{"compound": "Ba2Mg6PbSi2", "space_group": "Cm", "method": "SevenNet-l3i5 (machine-learned potential)", "formation energy [eV/atom]": -0.23}
{"compound": "FeRuPt4Ni4", "space_group": "P4mm, tetragonal", "method": "PET-OMat-S (machine-learned potential)", "shear modulus (Hill average) [GPa]": 87.26, "Young's modulus (Hill average) [GPa]": 230.7, "elastic constant C11 [GPa]": 346.8, "elastic constant C12 [GPa]": 140.2, "elastic constant C13 [GPa]": 179.3, "elastic constant C33 [GPa]": 257.9}
{"compound": "ordered HgSe0.75S0.25", "space_group": "P-1, triclinic", "method": "PET-MAD-S 1.6+D3(BJ) (machine-learned potential)", "shear modulus (Hill average) [GPa]": 10.22, "Young's modulus (Hill average) [GPa]": 26.56, "highest zone-centre vibration of the computed cell [cm⁻¹]": 321.4, "energy relative to the Pm order [meV/atom]": -0.511, "Poisson's ratio (Hill average)": 0.300}
{"compound": "alpha-KrF2", "space_group": "I4/mmm", "system": "at 1.5 GPa", "method": "HSE06+D3", "lattice constant a [Å]": 4.062, "lattice constant c [Å]": 6.469, "density [g/cm³]": 3.790, "mean distance to the nearest neighbour [Å]": 1.875, "shortest distance from Kr to its first shell of neighbours [Å]": 1.875, "longest distance from Kr to its first shell of neighbours [Å]": 1.875, "experiment": "KrF2 (I4/mmm) at ambient pressure: a = 4.179, c = 6.489 Å (single crystal, 148 K, single-crystal X-ray diffraction); KrF2 (solid) at ambient pressure: density 3.2 g/cm³"}
{"compound": "FePtO3", "space_group": "R-3, rhombohedral", "method": "LDA", "remark": "not the ground state", "density of states within about 0.2 eV of the Fermi level [states/eV per atom]": 0.923, "largest spin moment on one atom [μB]": 3.418}
{"compound": "MnAu3Al", "space_group": "P2_1/m, monoclinic", "method": "HSE06", "computed band gap [eV]": 0.00}
{"compound": "Co5PtPdNi3", "space_group": "Amm2, orthorhombic", "method": "PBEsol", "net magnetic moment [μB/atom]": 1.14}
{"compound": "Sn3GeSi2", "space_group": "C222, orthorhombic", "method": "GFN1-xTB (tight binding)", "longitudinal speed of sound in a polycrystal [km/s]": 4.390, "transverse speed of sound in a polycrystal [km/s]": 2.085, "elastic Debye temperature [K]": 230.6}
{"compound": "ScInGa2N4", "space_group": "P4/mmm, tetragonal", "method": "AM05", "remark": "doubtful: it includes the strain energy of another functional's geometry", "formation energy [eV/atom]": -0.35}
{"compound": "TiCo2Si6", "space_group": "P-3m1, trigonal", "system": "-2% biaxial strain in the (11-20) plane", "method": "PBEsol", "density of states within about 0.2 eV of the Fermi level [states/eV per atom]": 0.363, "energy relative to the unstrained cell [meV/atom]": 10.16, "mean in-plane stress, positive in tension [GPa]": -5.739}
{"compound": "ordered AlSb0.5P0.5", "space_group": "I-42d, tetragonal", "system": "at 1 GPa", "method": "HSE06", "lattice constant a [Å]": 9.942, "lattice constant c [Å]": 8.219, "density [g/cm³]": 3.380, "mean distance to the nearest neighbour [Å]": 2.440, "shortest distance from Al to its first shell of neighbours [Å]": 2.387, "longest distance from Al to its first shell of neighbours [Å]": 2.614}
{"compound": "V12Cu3Ni", "space_group": "I4/mmm", "method": "PBEsol", "remark": "doubtful: the cell is unstable against strain in DFT", "elastic constant C11 [GPa]": 286.9, "elastic constant C12 [GPa]": 152.7, "elastic constant C13 [GPa]": 138.6, "elastic constant C33 [GPa]": 332.1, "elastic constant C44 [GPa]": 83.30}